orthorhombic SnSi3 (space group Pmma)
functional: GFN1-xTB (tight binding)
volume: 23.9 Å³/atom

CaFeB3O7 (space group Cmme)
functional: PBE+U
volume: 9.1 Å³/atom

cubic ZrZn3 (space group Pm-3m)
functional: DFT-PBE
volume: 16.9 Å³/atom

hexagonal Ca3Ag3SbPAs (space group P-6), biaxially strained by +1% in the (0001) plane
functional: rSCAN
volume: 22.3 Å³/atom

ZnCl2 (space group R-3m)
functional: rev-vdW-DF2
volume: 21.2 Å³/atom
experiment: ZnCl2 (P21/c): volume 25.10 Å³/atom (diffraction)

cubic CuO2 (space group Fd-3m)
functional: WC
remark: doubtful: the run may have ended in a false, metastable or unconverged electronic or spin state
volume: 11.0 Å³/atom
experiment: CuO2 (Fmmm): volume 18.93 Å³/atom (diffraction)

tetragonal Ag2InGaS4 (space group I-4), pressurized to 2 GPa
functional: DFT-PBE
volume: 22.9 Å³/atom

2H-AlP, biaxially strained by +1% in the (0001) plane
functional: DFT-PBE
volume: 21.5 Å³/atom

tetragonal Ba2RuSnO6 (space group P4/mmm)
functional: DFT-PBEsol
volume: 13.4 Å³/atom

tetragonal WS2 (space group I-42d)
functional: MACE-MPA-0 (machine-learned potential)
volume: 23.4 Å³/atom
experiment: WS2 (R3m): volume 17.74 Å³/atom (diffraction)

tetragonal SrYNi2O5 (space group P4/mmm)
functional: PBE+U
volume: 12.4 Å³/atom

NiAg2Cu4 (space group I4mm), at 16 GPa
functional: PET-OMat-S (machine-learned potential)
volume: 12.1 Å³/atom